First-principles data

MgCd3SeTe3 (R3m), +3.6% shear strain between [11-20] and [0001] by DFT (LDA) -> computed smallest direct gap 0.542 eV
La3SnO (Pm-3m), -1.6% biaxial strain in the (001) plane by DFT-PBEsol -> density of states within about 0.2 eV of the Fermi level 0.950 states/eV per atom, energy relative to the unstrained cell 6.591 meV/atom, mean in-plane stress, positive in tension -2.758 GPa
AgTlTe (P-6m2) by DFT-PBEsol -> volume 29 Å³ per atom; vs lab value: AgTlTe (Pnma): volume = 27.44 Å³/atom (diffraction)
Ba2SrAs2 (P-3m1) by PET-OMAD-S (machine-learned potential) -> lowest optical phonon at the zone centre (negative if imaginary) 66.91 cm⁻¹